Simulation summary

Within DFT-LDA, a two-dimensional structure of Ga$_2$SeS is found to have a hole effective mass m$_h$* harmonically averaged over directions of 2.698 m_0.
Within PET-OMAD-S (machine-learned potential), TaNbVC2 in R3m is found to have a single-crystal elastic constant C44 of 92.53 GPa, a Poisson's ratio (Voigt–Reuss–Hill average) of 0.291, a speed of sound (longitudinal, polycrystalline) of 6.196 km s⁻¹, a v$_t$ (polycrystal) of 3.365 km s⁻¹ and a Debye characteristic temperature from elastic data of 492.2 K.
Within optB86b-vdW, Sc$_3$FeC$_4$ in Immm is found to have a net spin moment of 0.05 μB per atom.
Ni$_2$InGe in Fm$\bar{3}$m was studied in DFT (PBEsol) (remark: doubtful: the cell is unstable against strain in DFT), where its single-crystal elastic constant C11 equals 170.4 GPa, its single-crystal elastic constant C12 equals 127.6 GPa and its single-crystal elastic constant C44 equals -27.69 GPa.
MnFe2Pd4Pt5 in Pmm2 was studied in DFT (PBEsol), where its average volume per atom equals 14.2 Å³/atom.
Within HSE06 hybrid DFT, InScO$_3$ in P3m1 ((11$\bar{2}$0) plane strained biaxially by -2.4%) is found to have a computed minimum direct energy gap of 3.754 eV.
Within optB88-vdW, AgInBr2 in P-3m1 (+4.5% biaxial strain in the (0001) plane) is found to have an energy difference ΔE with respect to the unstrained lattice of 11.07 meV/atom and an avg. in-plane stress (+ = tension) of 1.331 GPa.
MgBi$_2$ in P6/mmm was studied in r2SCAN meta-GGA (remark: doubtful), where its density of states within about 0.2 eV of the Fermi energy equals 0.550 states/eV per atom and its mean magnitude of the group velocity on the Fermi surface equals 9.423 10⁵ m/s.
Within DFT (PBEsol), Pd$_5$CoSi$_2$Ge in Amm2 (uniaxially strained by -2% along [100]) is found to have a maximum first-shell Ge–neighbour separation r$_{max}$ of 2.661 angstrom and an average Poisson strain of 0.875 %.
Within DFT (PBEsol), K$_4$ZnP$_2$ in R$\bar{3}$m is found to have an average volume per atom of 33.2 Å³/atom. As measured, it has a volume of 34.53 Å³/atom (diffraction).
HfZr$_3$S$_8$ in I$\bar{4}$2m was studied in DFT (PBEsol), where its E$_{form}$ equals -1.40 eV/atom.
Within DFT-LDA, TaTi$_2$NbSi$_8$ in Amm2 is found to have a computed E$_{gap}$ of 0.00 eV.
Within PET-OMat-S (machine-learned potential), TaNb$_3$As$_2$P$_2$ in Cm (uniaxially strained by +0.8% along [100]) is found to have an average volume per atom of 17.0 Å³/atom.
Sc$_2$Pd$_3$Al$_3$ in P$\bar{4}$m2 ((001) plane strained biaxially by +1.5%) was studied in DFT (PBEsol), where its out-of-plane strain normal to (001) equals -1.856 %.
ScInN$_2$ in R$\bar{3}$m was studied in DFT-LDA, where its E$_{form}$ equals -1.14 eV/atom.
Within HSE06@PBE, monoclinic AlNbO4 in C2/m (+3.6% shear strain between [001] and [010]) is found to have a computed E$_{gap}$ of 5.66 eV.
Within optB88-vdW, MgZnCo$_2$F$_{10}$ in C2 is found to have an average volume per atom of 12.3 Å³/atom.
Within DFT-LDA, TaTi3Si4 in Pmmm (+2.4% biaxial strain in the (100) plane) is found to have a maximum first-shell Ta–neighbour separation r$_{max}$ of 2.921 angstrom and an out-of-plane strain normal to (100) of -2.216 %.
Within PET-OMat-S (machine-learned potential), TaV$_3$O$_8$ in Cmmm ((100) plane strained biaxially by -0.8%) is found to have an energy difference ΔE with respect to the unstrained lattice of 2.443 meV/atom and an avg. in-plane stress (+ = tension) of -4.598 GPa.
Within HSE06 hybrid DFT, a two-dimensional structure of GaGe$_2$SbS$_5$ (remark: doubtful) is found to have an electron affinity of 4.24 eV.
LaYO$_3$ in P3m1 (uniaxially strained by +2.4% along [1$\bar{1}$00]) was studied in DFT (PBE) (remark: without LO-TO splitting), where its highest-frequency Γ mode without LO–TO splitting equals 479 cm⁻¹.
Within DFT (PBEsol), Nb$_4$VN$_5$ in P$\bar{6}$m2 ((0001) plane strained biaxially by -2%) is found to have an average volume per atom of 9.9 Å³/atom.
Within DFT (PBEsol), Hf$_3$SiNb$_2$N$_6$ in P$\bar{3}$m1 (uniaxially strained by +0.5% along [11$\bar{2}$0]) is found to have a length of lattice vector c of 15.51 angstrom, a D$_{calc}$ of 10.93 g/cm3, an average nearest-neighbor distance ⟨d$_{NN}$⟩ of 2.136 angstrom, a shortest Si–neighbor distance in the first coordination shell of 2.026 angstrom, a maximum first-shell Si–neighbour separation r$_{max}$ of 2.039 angstrom and an average Poisson strain of -0.147 %.
Sn3SiO8 in Pmm2 was studied in PBE+D3(BJ) (remark: doubtful: it includes the strain energy of another functional's geometry), where its E − E(Immm ordering) equals 22.57 meV/atom.
Within revPBE+D3(BJ), BAlSb$_2$ in P$\bar{4}$m2 is found to have a single-crystal elastic constant C44 of 54.35 GPa, a Poisson's ratio (Voigt–Reuss–Hill average) of 0.243, an empirically predicted hardness H$_V$ of 6.964 GPa, a speed of sound (longitudinal, polycrystalline) of 5.152 km s⁻¹, a v$_t$ (polycrystal) of 3.003 km s⁻¹ and a Debye characteristic temperature from elastic data of 349.6 K.
Within r2SCAN meta-GGA, HfZrO$_4$ in Pc ((001) plane strained biaxially by +0.8%) is found to have a lattice parameter along the a axis of 5.109 angstrom, a unit-cell parameter b of 5.084 angstrom, a length of lattice vector c of 5.226 angstrom, a D$_{calc}$ of 8.167 g/cm3, an average nearest-neighbor distance ⟨d$_{NN}$⟩ of 2.069 angstrom and a shortest Zr–neighbor distance in the first coordination shell of 2.044 angstrom.
W3Mo in Pm-3n was studied in revPBE, where its density of states within about 0.2 eV of the Fermi energy equals 0.341 states/eV per atom.
Al$_2$NP in R3m was studied in DFT (PBEsol), where its E$_{form}$ equals -0.70 eV/atom.
Pb$_2$SSe in Pmn2$_1$ was studied in rev-vdW-DF2, where its E$_{form}$ equals -0.61 eV/atom.
NiPtAl$_5$ in R3m was studied in PET-OMat-S (machine-learned potential), where its E$_{form}$ equals -0.33 eV/atom.
Within WC, rock salt YSe in Fm$\bar{3}$m ((001) plane strained biaxially by +1.2%) is found to have a density of states within about 0.2 eV of the Fermi energy of 0.528 states/eV per atom and a mean magnitude of the group velocity on the Fermi surface of 7.936 10⁵ m/s.
Within GLLB-SC, Al$_8$P$_7$As in Cm (remark: doubtful) is found to have a hole effective mass m$_h$* harmonically averaged over directions of 0.362 m_0.